DFT results

We ran r2SCAN+D3(BJ) on Ti2ZrMoC4 [C2/m, No. 12] and found that its formation energy is -0.79 eV per atom.
We ran GFN1-xTB (tight binding) on ordered Ga0.375Al0.625As [Cm, No. 8] and found that its volume is 22.5 Å³ per atom.
When Ni5GaP [P4/mmm, No. 123] (-1.6% biaxial strain parallel to (100)) is calculated with PET-OMat-S (machine-learned potential), the energy relative to the unstrained cell is 5.120 meV/atom and the mean in-plane stress, positive in tension is -4.557 GPa.
When TiNbSe [P4/nmm] is calculated with SOGGA, the calculated band gap is 0.00 eV.
When TiCoGe [P-62m] (at 10 GPa) is calculated with r²SCAN, the net magnetic moment is 0.16 μB per atom.
We ran PET-MAD-S 1.6 (machine-learned potential) on La3Cu [Pnma] (+0.75% biaxial strain in the (001) plane) and found that its energy relative to the unstrained cell is 0.475 meV/atom and its mean in-plane stress, positive in tension is 0.339 GPa.
We ran rVV10 on ScSbSeTe2 [R3m, No. 160] (remark: without LO-TO splitting) and found that its highest zone-center phonon frequency is 241 cm⁻¹.
We ran MACE-MPA-0 (machine-learned potential) on Y3ScGa4O12 [Pm, No. 6] and found that its bulk modulus is 179 GPa.
When In2Al3As3Bi2 [Imm2, No. 44] is calculated with SCAN, the density of states within about 0.2 eV of the Fermi level is 0.067 states/eV per atom.
We ran vdW-DF-cx on Pd2Se3 [R-3m, No. 166] and found that its volume is 19.1 Å³ per atom.
We ran r2SCAN+D3(BJ) on ordered Bi2S1.5Te1.5 [Cm, No. 8] (-3% biaxial strain parallel to (0001)) and found that its longest distance from Te to its first shell of neighbours is 2.999 Å and its strain normal to the (0001) plane is 3.159 %.
When Co2Pt2Ni3 [R-3m, No. 166] is calculated with EAM (force field), the bulk modulus is 183 GPa.
We ran EAM (force field) on Co2Ag [I4/mmm, No. 139] and found that its shear modulus (Hill average) is 51.31 GPa, its Young's modulus (Hill average) is 138.3 GPa, its elastic constant C11 is 235.3 GPa, its elastic constant C12 is 89.76 GPa, its elastic constant C13 is 135.8 GPa and its elastic constant C33 is 175.7 GPa.
We ran GGA-PBEsol on cubic strontium titanium trioxide [Pm-3m, No. 221] (strained +3% in shear between [001] and [110]) and found that its mean electron effective mass is 0.54 electron masses. As measured, SrTiO3 (Pm-3m) has an electron mass of 1.8 mₑ (roughly, a density-of-states mass, at light doping, below 9 K, from the electronic specific heat, on Nb-doped single crystals).
We ran EAM (force field) on Pd3Pt2Ni3 [R3m, No. 160] (external pressure of 4 GPa) and found that its volume is 13.1 Å³ per atom.
When Sr4TeSe3 [I4/mmm] is calculated with r²SCAN, the formation energy is -2.26 eV per atom.
When silver tetrachlorogallate (AgGaCl4) [P-1, No. 2] is calculated with PBEsol+D3(BJ), the mean electron effective mass is 0.43 electron masses.
We ran r²SCAN on Mn3Pt2PdNi6 [Pmm2] (remark: doubtful: it includes the strain energy of another functional's geometry) and found that its formation energy is -0.31 eV per atom.
When Y3PdNiCuIn3 [P-6, No. 174] is calculated with HSE06, the volume is 21.0 Å³ per atom.
We ran LDA on ScSF [Pmmn, No. 59] and found that its calculated band gap is 1.50 eV.
When Ir2Cu [P2/m, No. 10] is calculated with GGA-PBEsol, the formation energy is 0.17 eV per atom.
We ran r²SCAN on Sr2Mg2ZnHg3Si4 [P1] (remark: doubtful) and found that its volume is 22.1 Å³ per atom.
We ran HSE06 on CdHg3Zn4Se8 [P3m1, No. 156] and found that its volume is 26.2 Å³ per atom.
When TaNbRu2Co4 [Pmm2, No. 25] is calculated with r2SCAN-L (remark: doubtful: it includes the strain energy of another functional's geometry), the formation energy is -0.13 eV per atom.